Computed values

With r2SCAN meta-GGA, we obtain for GaKTe2 [I4/mcm, No. 140] a mean electron effective mass of 0.29 electron masses. Measurements on unstrained TaLiO3 (R3c) find an electronic permittivity of 4.5 (single crystal, in the basal plane, 300 K, infrared reflectivity fit). Measurements on unstrained TaLiO3 (trigonal, R3c) find a refractive index of 2.176 (at 633 nm). Calculations on ferroelectric TaLiO3 (-1.6% biaxial strain in the (10-10) plane) with r2SCAN meta-GGA yield a lowest optical phonon at the zone centre (negative if imaginary) of 147.3 cm⁻¹, a mean electronic relative permittivity of 4.659 and a long-wavelength refractive index (mean over directions) of 2.158. Calculations on Pb4CGe3 [P-4m2, No. 115] (+1.5% biaxial strain in the (001) plane) with r2SCAN meta-GGA (remark: without LO-TO splitting) yield a highest zone-center phonon frequency of 369 cm⁻¹. Calculations on In7N3Sb4 [R3] (at 6 GPa) with PET-OMAD-S (machine-learned potential) yield a lowest optical phonon at the zone centre (negative if imaginary) of 26.37 cm⁻¹. Calculations on InPd2Au [I4/mmm, No. 139] with DFT (PBEsol) (remark: doubtful) yield a mean Fermi velocity of 9.770 10⁵ m/s. Calculations on CoTa2 [I4/mcm, No. 140] (-1% biaxial strain in the (110) plane) with DFT (PBEsol) yield an energy relative to the unstrained cell of 3.154 meV/atom and a mean in-plane stress, positive in tension of -3.370 GPa. Calculations on ThNa2Rb2O4 [C2/m, No. 12] with r²SCAN+D4 (remark: without LO-TO splitting) yield a highest zone-center phonon frequency of 528 cm⁻¹. Calculations on SnRaLiNaSe4 [I-4, No. 82] (+2.4% uniaxial strain along [001]) with r2SCAN meta-GGA yield a lowest optical phonon at the zone centre (negative if imaginary) of 56.03 cm⁻¹, a mean electronic relative permittivity of 4.920, a long-wavelength refractive index (mean over directions) of 2.218 and a birefringence (extraordinary less ordinary index) of -0.005. Calculations on Zr3S2Se4 [P-3m1, No. 164] with optB88-vdW (remark: doubtful: it includes the strain energy of another functional's geometry) yield a formation energy of -1.6 eV per atom. Calculations on half-Heusler RuZrTe (+0.8% uniaxial strain along [111]) with PET-OMat-S (machine-learned potential) yield a lowest optical phonon at the zone centre (negative if imaginary) of 171.2 cm⁻¹. Calculations on ordered Mg0.25Hg0.75S0.5Se0.25Te0.25 [Cm, No. 8] with HSE06 hybrid DFT yield a calculated band gap of 0.5 eV. Calculations on WFe3Si2 [P4/mmm] (+1.5% uniaxial strain along [100]) with SevenNet-0 (machine-learned potential) yield a lowest optical phonon at the zone centre (negative if imaginary) of 96.78 cm⁻¹. Calculations on InLaO3 [P63/mmc, No. 194] with DFT (PBEsol) yield a lowest optical phonon at the zone centre (negative if imaginary) of 69.62 cm⁻¹. Measurements on CsAuC2 (P4/mmm) find a highest zone-centre phonon of 1993 cm⁻¹ (powder, Raman). Calculations on CsAuC2 [P4/mmm] with DFT-LDA (remark: without LO-TO splitting) yield a highest zone-center phonon frequency of 2030 cm⁻¹. Experimentally, MgSiO3 (enstatite, Pbca) has a formation enthalpy of -1548.9 kJ/mol (298 K). With SCAN+rVV10, we obtain for MgSiO3 post-perovskite [Cmcm] a formation energy of -3.0 eV per atom. With PET-OMAD-S (machine-learned potential), we obtain for Cd2Cu [Fm-3m, No. 225] a volume of 20 Å³ per atom.